Compound & Space group & System & Method & Remark & Volume [Å³ per atom] & experimental value \\
\hline
CdHgSe₃TeZn₂ & Cm & Cm order with 50% unlike pairs & PBEsol & - & 26.8 & - \\
As₅Ga₆N₂Sb & Cm & - & r²SCAN & - & 19.9 & - \\
AlTi₅ & Cmmm & +0.8% biaxial strain in the (001) plane & PBEsol & - & 16.4 & - \\
PdCu2Sn4 & R-3m & - & PET-OMat-S (machine-learned potential) & - & 21.0 & - \\
Hg₂P₄Sr₃ & C2/m & - & PBEsol & - & 24.0 & - \\
Au₃CuEu₂Sn₄ & C222 & - & PET-OMat-S (machine-learned potential) & - & 24.9 & - \\
hexagonal tungsten carbide & P6̄m2 & - & PET-MAD-S 1.6 (machine-learned potential) & - & 10.5 & volume 10.32 Å³/atom (diffraction) \\
Al₈CoNiRh₆ & I4/mmm & - & PBEsol & - & 12.7 & - \\
Ge₃W₅ & I4/mcm & - & CHGNet 0.3.0 (machine-learned potential) & - & 15.5 & - \\
CuIO₂Sr₂ & R3̄m & - & r²SCAN & - & 24.1 & - \\
Mn2IrO4 & Cmmm & - & PBEsol & - & 10.9 & - \\
WReS4 & P-3m1 & - & r²SCAN+D3(BJ) & - & 17.8 & - \\
SiSn & F4̄3m & +0.75% biaxial strain in the (111) plane & PET-OMat-S (machine-learned potential) & - & 28.3 & - \\
CoPdPt₂ & P4/mmm & - & EAM (force field) & - & 13.9 & - \\
NiCu6 & C2/m & -1.5% uniaxial strain along [010] & r²SCAN & - & 11.2 & - \\
tin(II) telluride & Pm3̄m & at 8 GPa & HSE06 & - & 25.1 & SnTe (Fm-3m) at ambient pressure: volume 31.55 Å³/atom (diffraction) \\
CH₇N₇O₄ & Pc & at 1.5 GPa & CHGNet 0.3.0+D3(BJ) (machine-learned potential) & doubtful: it relaxed to a cell whose proportions differ from the given one's by over 8% & 8.2 & CH7N7O4 (Pc) at ambient pressure: volume 9.59 Å³/atom (293 K, diffraction) \\
PdRu₃Sc₄ & I4₁/amd & - & GAM & - & 17.2 & - \\
In₄MgS₃ & P2/c & - & PET-OMAD-S (machine-learned potential) & - & 23.3 & - \\
AgMn₂S₄Sn & I4̄ & - & PBEsol & - & 21.8 & - \\
TlBiTe & Pnma & - & PET-OMat-S (machine-learned potential) & - & 37.8 & - \\
C₈H₁₂S₄ & P1̄ & at 1.5 GPa & PET-OMat-S+D3(BJ) (machine-learned potential) & - & 9.8 & - \\
As₂BrClSr₄ & Imma & - & HSE06 & - & 31.9 & - \\
C₄SiTa₂Zr₄ & C2/m & at 4 GPa & HSE06 & - & 14.2 & - \\